Simulation summary

According to hybrid DFT (HSE06), GeAs4S8 (F-43m) has a calculated band gap of 1.5 eV.
According to DFT (r2SCAN), Sr₂Nb₂SiO₇ (Pmc2₁, #26) has a formation energy of -3.0 eV/atom.
According to DFT (r2SCAN), intermetallic Co₂Pt₅Cu₂ (P3̄m1, #164) (remark: the magnetic order is undecided) has a largest atomic moment of 2.11 μB, a magnetisation of 0.00 T, a size of the spin polarisation at Fermi level of 0.00 % and a lead of parallel spins over the best other order of 0.0 meV per magnetic atom.
At the DFT (r2SCAN) level, barium yttrium oxide (BaY₂O₄) (P2/m, #10) shows a density of 4.92 g/cm³, an energy above competing phases of 145 meV/atom and a cohesive energy of 6.53 eV/atom.
At the DFT (r2SCAN) level, SrRuSn2 (Cmcm) shows a net magnetic moment of 0.0 μB/atom.
At the BEEF-vdW level, scandium niobium fluoride (ScNbF₇) (P4₂nm, #102) shows a calculated least direct gap of 0.56 eV.
According to hybrid DFT (HSE06), zirconium tin oxide (Zr₃Sn₇O₂₀) (P2/m, #10) has a calculated band gap of 3.2 eV.
At the r2SCAN+U level, nickel vanadium oxide (Ni₅V₂O₈) (Immm, #71) shows a bulk modulus of 187 GPa.
In experiments on ZrC (Fm-3m), the formation enthalpy is -196.65 kJ/mol (298 K). At the r2SCAN+rVV10 level, rock-salt ZrC (Fm-3m) shows a formation energy of -1.0 eV/atom.
At the RPBE level, the (211) surface of Re3GeAs6 (I4/mmm) shows an adsorption energy of H by RPBE of -0.33 eV.
At the DFT (r2SCAN) level, Sr6CuNi4O15 (C2) (element: O) shows an energy of a vacancy of O in a face of 0.32 eV.
According to hybrid DFT (HSE06), sodium aluminum sulfide (NaAlS₂) (R3̄m, #166) has a calculated band gap of 3.6 eV.
According to DFT (r2SCAN), intermetallic Zr₂WRe₃ (R3̄, #148) has a formation energy of -0.4 eV/atom.
At the DFT (r2SCAN) level, tantalum palladium carbide (Ta₄Pd₂C₃) (P3̄m1, #164) shows a formation energy of -0.6 eV/atom.
According to r2SCAN+U, scaled to measurement, defect stannite ZnGa₂S₄ has an energy of Mn²⁺'s emission from r2SCAN+U of 2.00 eV.
According to DFT (r2SCAN), Mg16Hf15CrB64 (P6/mmm) has a density of 6.75 g/cm³, an energy above competing phases of 32 meV/atom, a cohesive energy of 6.01 eV/atom and a states at Fermi level of 0.12 per eV per atom.
According to r2SCAN+rVV10, a (110)-oriented KTl₂In₃Te₂Se₄ surface (I4/mcm, #140) has an ionization energy of 4.4 eV.
According to DFT (r2SCAN), intermetallic MnFe₅Ir₂ (P4/mmm, #123) has a shear modulus of 66 GPa and a Young's modulus of 178 GPa.
According to DFT (r2SCAN), a (101)-oriented MoSb₂Te surface (P1̄, #2) has a surface energy of 0.4 J/m2.
At the DFT (r2SCAN) level, chromium selenide (Cr₈Se₁₃) (P1̄, #2) shows a volume of 21 Å³/atom.
According to DFT (r2SCAN), Lu₂SCl₄ (Pnna, #52) has a net magnetic moment of 0.0 μB/atom.
In experiments on CuBS2 (I-42d), the band gap is 3.61 eV (powder, UV-Vis diffuse reflectance). At the hybrid DFT (HSE06) level, CuBS2 (Pna21) shows a calculated least direct gap of 3.02 eV.
According to DFT (r2SCAN), intermetallic TaNbIr (Cmmm, #65) has a volume of 17 Å³/atom.
According to DFT (r2SCAN), KLiBaCaH₆ (F4̄3m, #216) has a density of 2.54 g/cm³, an energy above competing phases of 80 meV/atom and a cohesive energy of 2.55 eV/atom.